Q: What does DFT (PBE) give for ScIn$_{2}$GaN$_{4}$ in #65 (biaxial ε$_{∥}$ = +1.2%, (001) plane)?
A: The lattice constant a is 6.537 Å, the lattice constant b is 13.09 Å, the lattice constant c is 4.554 Å, the density is 6.825 g/cm³, the mean distance to the nearest neighbour is 2.238 Å and the shortest distance from In to its first shell of neighbours is 2.277 Å.

Task: estimate the rev-vdW-DF2 result for CdSnO$_{2}$ in #99 (1 GPa) (remark: without LO-TO splitting).
Answer: highest zone-center phonon 467 cm⁻¹

Q: What does PBEsol0 give for Pb$_{2}$ZrTiO$_{6}$ (lead zirconate titanate 50/50) in #107 (+1.5% equibiaxial strain in (001), other strain components zero)?
A: The calculated smallest direct gap is 4.293 eV.

Q: What does SCAN give for LiPdCd$_{2}$ in #225 (5 GPa)?
A: The volume is 16.0 Å³ per atom.

Experiment gives CoF2 (P42/mnm) a volume of 11.68 Å³/atom (diffraction).
Q: What does DFT (PBEsol) give for CoF$_{2}$ (cobalt difluoride) in #136?
A: The volume is 11.3 Å³ per atom.

Task: estimate the PBE+D3(BJ) result for PdTa$_{2}$S$_{2}$Se$_{4}$ in #12 (biaxial ε$_{∥}$ = +1%, (010) plane).
Answer: density of states within about 0.2 eV of the Fermi level 0.192 states/eV per atom, energy relative to the unstrained cell 1.310 meV/atom and mean in-plane stress, positive in tension 1.133 GPa

Measurements on unstrained InGaO3 (β-Ga2O3 type, C2/m) find a band gap of 3.3 eV (approximate).
Task: estimate the HSE06@PBE result for InGaO$_{3}$ in #148 (biaxial ε$_{∥}$ = +0.8%, (0001) plane).
Answer: calculated smallest direct gap 3.407 eV

Task: estimate the DFT (PBEsol) result for Mg$_{2}$CdZnO$_{4}$ in #156.
Answer: calculated band gap 0.73 eV

Task: estimate the DFT (LDA) result for CoNiSi4 in P4/mmm.
Answer: formation energy -0.57 eV per atom

Q: What does HSE06@PBE give for ZrSi$_{2}$O$_{6}$ in #5?
A: The calculated band gap is 6.86 eV.

Task: estimate the DFT (PBE) result for ordered AlP$_{0.5}$Sb$_{0.5}$ in #115 (under uniaxial strain of +2.4% in the [100] direction).
Answer: lattice constant c 5.806 Å, density 3.374 g/cm³, mean distance to the nearest neighbour 2.500 Å, shortest distance from Al to its first shell of neighbours 2.447 Å, longest distance from Al to its first shell of neighbours 2.651 Å and mean transverse strain -0.595 %

Q: What does DFT (PBEsol) give for ordered W$_{0.75}$Mo$_{0.25}$O$_{3}$ in #8 (under uniaxial strain of -2.4% in the [100] direction)?
A: The calculated smallest direct gap is 0.911 eV.

Q: What does GLLB-SC give for HfZrO4 in Cmmm (+3% uniaxial strain along [100])?
A: The calculated smallest direct gap is 6.472 eV.

Q: What does PET-OMat-S+D3(BJ) (machine-learned potential) give for ordered Sc$_{0.8}$In$_{0.2}$N in #87 (-2.4% equibiaxial strain in (100), other strain components zero)?
A: The energy relative to the unstrained cell is 21.94 meV/atom and the mean in-plane stress, positive in tension is -13.53 GPa.

Task: estimate the DFT (r2SCAN) result for ordered Hf$_{0.5}$Zr$_{0.5}$N in #123.
Answer: lowest optical phonon at the zone centre (negative if imaginary) 176.1 cm⁻¹

Task: estimate the DFT (r2SCAN) result for CoCuGeSi in #6.
Answer: density of states within about 0.2 eV of the Fermi level 0.323 states/eV per atom

Q: What does DFT (PBE) give for AlAs (aluminium arsenide) (+1.5% equibiaxial strain in (001), other strain components zero)?
A: The energy relative to the unstrained cell is 4.798 meV/atom and the mean in-plane stress, positive in tension is 2.153 GPa.

Q: What does DFT (PBE) give for ZrVTa$_{2}$Ti$_{2}$C$_{6}$ in #156?
A: The density of states within about 0.4 eV of the Fermi level is 0.312 states/eV per atom.

Q: What does DFT (PBE) give for Li$_{2}$PbMgP$_{2}$O$_{8}$ in #147 (under uniaxial strain of -1.6% in the [11-20] direction)?
A: The lattice constant a is 5.058 Å, the lattice constant c is 7.094 Å, the density is 4.650 g/cm³, the mean distance to the nearest neighbour is 1.741 Å, the shortest distance from Mg to its first shell of neighbours is 2.099 Å and the longest distance from Mg to its first shell of neighbours is 2.134 Å.

Q: What does DFT (PBE) give for theta-aluminium oxide (biaxial ε$_{∥}$ = +1%, (001) plane)?
A: The hole mass (harmonic mean over directions) is 4.591 m_e, the energy relative to the unstrained cell is 2.245 meV/atom and the mean in-plane stress, positive in tension is 3.886 GPa.

Task: estimate the MS2 result for BaCaTi2O6 in P4mm (remark: doubtful).
Answer: electron effective mass 0.75 electron masses

As measured, Ga2O3 (C2/m) has a band gap of 4.6 eV (β).
Q: What does DFT (PBE) give for monoclinic gallia?
A: The calculated band gap is 1.96 eV.

Task: estimate the DFT (r2SCAN) result for Cs$_{2}$SnBr$_{3}$I$_{3}$ in #160 (biaxial ε$_{∥}$ = +1%, (11-20) plane).
Answer: lattice constant a 8.218 Å, lattice constant c 19.85 Å, density 4.345 g/cm³, mean distance to the nearest neighbour 3.028 Å, shortest distance from Br to its first shell of neighbours 2.641 Å and longest distance from Br to its first shell of neighbours 2.644 Å

Task: estimate the DFT (PBEsol) result for PtNi$_{3}$GeSi$_{3}$ in #6 (under uniaxial strain of +3% in the [100] direction).
Answer: density of states within about 0.2 eV of the Fermi level 0.311 states/eV per atom, energy relative to the unstrained cell 4.573 meV/atom and uniaxial stress, positive in tension 3.548 GPa

Q: What does DFT (PBEsol) give for Ta$_{2}$TiVC$_{4}$ in #10 (biaxial ε$_{∥}$ = +1%, (010) plane)?
A: The longest distance from Ta to its first shell of neighbours is 2.219 Å and the strain normal to the (010) plane is -0.521 %.

Q: What does DFT (PBE) give for ordered Nb$_{0.5}$Ta$_{0.5}$C in #166?
A: The volume is 11.3 Å³ per atom.

Task: estimate the DFT (r2SCAN) result for Ti₂MoCN₂ in Imm2, #44 (on the lattice of Ti2HfCN2).
Answer: calculated band gap 0.00 eV

Q: What does DFT (PBE) give for a sheet of HfVTe4 (remark: doubtful: it includes the strain energy of another functional's geometry)?
A: The formation energy is -0.52 eV per atom.

Experiment gives PbTiO3 (P4mm) a volume of 12.67 Å³/atom (158 K, diffraction).
Q: What does DFT (PBEsol) give for tetragonal PbTiO3 in P4mm?
A: The volume is 12.6 Å³ per atom.

Experimentally, WMoS2Se2 (alloy, P63/mmc) has an optical gap of 1.74 eV (nanostructure, UV-Vis absorbance).
Task: estimate the PBE0 result for WMoS$_{2}$Se$_{2}$ in #6 (under uniaxial strain of +4.5% in the [100] direction).
Answer: calculated smallest direct gap 2.677 eV

Task: estimate the rev-vdW-DF2 result for rock-salt zirconium mononitride.
Answer: density of states within about 0.2 eV of the Fermi level 0.332 states/eV per atom and mean Fermi velocity 10.26 10⁵ m/s

Q: What does vdW-DF-cx give for HfZrSiO$_{6}$ in #156 (remark: doubtful)?
A: The hole mass (harmonic mean over directions) is 1.353 m_e.